HSE06 predicts that ZnBe<sub>2</sub>N<sub>2</sub> (zinc beryllium nitride) (R3m, No. 160) has a calculated min. direct gap of 3.64 eV.
HSE06 gives LiGaAs<sub>2</sub>O<sub>7</sub> (C2, No. 5) a calculated min. direct gap of 5.13 eV.
HSE06 gives IrSeBr (P63mc) a calculated band-gap energy of 2.26 eV.
r2SCAN gives HfRu<sub>7</sub>B (hafnium ruthenium boride) (Pmma, No. 51) a net magnetization of 0.00 Bohr magnetons per atom.
r2SCAN+rVV10 predicts that CsKF<sub>2</sub> (cesium potassium fluoride) (Fd-3m, No. 227) has a calculated min. direct gap of 6.13 eV.
r2SCAN+rVV10 gives K₂WBr₆ (I4/m) an enthalpy of formation of -1.22 eV atom⁻¹. Experiment gives K2WBr6 (phase not stated) a formation enthalpy of -1085 kJ/mol, or -1.249 eV/atom (single crystal, 298 K).
DD-r2SCANH with spin-orbit coupling gives TlReO4 (I41/a) a calculated band-gap energy of 5.06 eV.
r2SCAN+U gives NiCoF<sub>6</sub> (nickel cobalt fluoride) (C2/m, No. 12) a volume of 11.9 Å3/atom.
PBE gives HfAuGa intermetallic (P-6m2, No. 187) a volume of 18.5 Å3/atom.
r2SCAN+rVV10 gives Co<sub>3</sub>TiSe<sub>4</sub> (cobalt titanium selenide) (P-4, No. 81) a volume of 21.1 Å3/atom.
r2SCAN+U predicts that CsCoO<sub>2</sub> (cesium cobalt oxide) (C2/c, No. 15) has a volume of 18.1 Å3/atom.
r2SCAN+U gives NaCrTc<sub>2</sub>O<sub>6</sub> (sodium chromium technetium oxide) (Cm, No. 8) an enthalpy of formation of -1.90 eV atom⁻¹.
r2SCAN gives Sr2HgSn (Fm-3m) an enthalpy of formation of -0.74 eV atom⁻¹.
r2SCAN+U predicts that CuCoF<sub>6</sub> (copper cobalt fluoride) (P-1, No. 2) has a max. atomic moment of 3.08 μ_B and a magnetisation μ<sub>0M</sub> of 0.25 T.
PBE predicts that C40 TaSi2 (P6422) has a volume of 14.7 Å3/atom. In the lab, it shows a volume of 14.47 Å³/atom (diffraction).
HSE06 predicts that SrMgSn intermetallic (Pnma, No. 62) has a D<sub>calc</sub> of 4.31 g/cc and a formation energy ΔE<sub>cp</sub> relative to the most competing phases of -142 meV/atom.
r2SCANh gives KLi<sub>3</sub>TiS<sub>4</sub> (potassium lithium titanium sulfide) (P-43m, No. 215) a calculated min. direct gap of 4.05 eV, a D<sub>calc</sub> of 1.72 g/cc and a formation energy ΔE<sub>cp</sub> relative to the most competing phases of 22 meV/atom.
r2SCAN+rVV10 predicts that YFeBr (P-3m1) (no spin) has a volume of 22.9 Å3/atom.
r2SCAN+rVV10 gives K<sub>4</sub>Ra<sub>2</sub>SnAs<sub>4</sub> (potassium radium tin arsenide) (P6<sub>1</sub>, No. 169) a net magnetization of 0.00 Bohr magnetons per atom.
the RPA on the volume (on PBEsol's orbitals) predicts that Li<sub>5</sub>ON (P6<sub>3</sub>/mmc, No. 194) has a RPA equilibrium volume of 8.45 Å3/atom.
r2SCAN+rVV10 gives layered Cs<sub>3</sub>Sb<sub>2</sub>I<sub>9</sub> an energy change ΔE on giving off solid I of 0.60 eV atom⁻¹ and a first-stage gravimetric iodine release capacity of 42.7 %.
r2SCAN gives La<sub>2</sub>NiGe<sub>3</sub> (lanthanum nickel germanide) (Fmmm, No. 69) a calculated band-gap energy of 0.00 eV. Measurements on La2NiGe3 (AlB2-derived hexagonal) find a band gap of 0 eV (a metal, no gap).
r2SCAN gives KSiBO<sub>4</sub> (P6<sub>3</sub>, No. 173) a D<sub>calc</sub> of 2.89 g/cc, a formation energy ΔE<sub>cp</sub> relative to the most competing phases of 26 meV/atom and an E<sub>coh</sub> of 6.01 eV atom⁻¹.
r2SCAN+rVV10 gives ThCl<sub>4</sub> (thorium chloride) (I4<sub>1</sub>/amd, No. 141) a volume of 27.0 Å3/atom. As measured, it has a volume of 26.98 Å³/atom (diffraction).